Computed values

| compound | space group | case | method | V/N [Å³ per atom] | experiment |
|---|---|---|---|---|---|
| ordered TaCoGe$_{0.5}$Si$_{0.5}$ | P2$_{1}$/m | - | r²SCAN | 13 | - |
| Zr$_{6}$Hf$_{6}$Mg$_{2}$CaLi$_{18}$N$_{24}$ | P$\bar{3}$m1 | - | r²SCAN | 10 | - |
| hafnium tantalum iridium germanide HfTa$_{3}$Ir$_{4}$Ge$_{4}$ | P$\bar{4}$3m | without spin polarization | r²SCAN | 18 | - |
| La7Ni8ScO16(O2)8 | P1 | - | r2SCAN+U | 13 | - |
| Ba6Sb2O | I4/mcm | - | r²SCAN | 44 | - |
| Y$_{7}$SbI$_{24}$ | R3 | - | r2SCAN+rVV10 | 42 | - |
| BaSrPt intermetallic | R$\bar{3}$m | - | rev-vdW-DF2 | 40 | - |
| B20 FeGe | P2$_{1}$3 | - | OFR2 | 12 | volume 12.89 Å³/atom (diffraction) |
| SrCu$_{2}$Al$_{3}$ intermetallic | P6/mmm | - | r²SCAN | 18 | - |
| aluminum americium nitride AlAmN$_{2}$ | Fdd2 | - | r²SCAN | 14 | - |
| CrWTa₅C₅ | P4/nmm | - | r²SCAN | 12 | - |
| B$_{4}$As$_{3}$S$_{4}$ | P$\bar{3}$ | - | r2SCAN+rVV10 | 18 | - |
| magnesium titanium nitride MgTi$_{3}$N$_{4}$ | Cmmm | - | r²SCAN | 10 | - |
| zinc beryllium selenide Zn$_{4}$Be$_{16}$Se$_{19}$ | I$\bar{4}$ | - | r2SCAN+rVV10 | 18 | - |
| Pd$_{3}$Se$_{6}$S$_{2}$ | R$\bar{3}$ | - | r²SCAN | 21 | - |
| SrIn2S4 | Fddd | - | r2SCAN+rVV10 | 26 | volume 25.66 Å³/atom (diffraction) |
| AlBF$_{6}$ | Fm$\bar{3}$m | - | r²SCAN | 10 | - |
| chromium vanadium molybdenum oxide CrV$_{4}$MoO$_{9}$ | P$\bar{3}$ | - | HSE | 10 | - |
| nickel gallium germanide Ni$_{4}$Ga$_{2}$Ge$_{5}$ | R3m | - | r²SCAN | 15 | - |
| Ni$_{16}$LiSi$_{24}$Te$_{8}$ | P3m1 | - | r²SCAN | 16 | - |
| cobalt copper germanide CoCu$_{49}$Ge$_{6}$ | Pmm2 | - | r²SCAN | 12 | - |
| MoTeS | Pnnm | - | r2SCAN+rVV10 | 22 | - |
| Zn16Si16N31H | P1 | - | r2SCANh | 10 | - |
| iron cobalt silicide Fe$_{2}$CoSi$_{3}$ | Cmmm | - | r²SCAN | 10 | - |
| cesium hafnium telluride CsHf$_{2}$Te$_{4}$ | P2/m | - | r2SCAN+rVV10 | 38 | - |
| ordered Sn$_{0.5}$Ge$_{0.5}$Se | R3m | - | r2SCAN+rVV10 | 25 | - |
| BiCuBr4 | I41/a | - | r²SCAN | 28 | - |
| magnesium zinc gallium selenide Mg$_{8}$Zn$_{3}$GaSe$_{12}$ | Cm | - | r²SCAN | 25 | - |
| Sn$_{2}$Al$_{2}$Ca$_{3}$SiO$_{12}$ | I4$_{1}$22 | without spin polarization | r²SCAN | 12 | - |
| MgAl2SiC3 | Pnma | - | r²SCAN | 11 | - |
| Be3SiPS2Cl3 | Pna21 | - | r2SCAN+rVV10 | 18 | - |
| NbSb31O48 | P1 | - | r2SCANh | 17 | - |